{"formula": "cation-ordered rock-salt Li3NbO4", "xc": "r2SCAN", "V/N [Å³/atom]": 9.2, "experiment": "volume 9.30 Å³/atom (295 K, diffraction)"}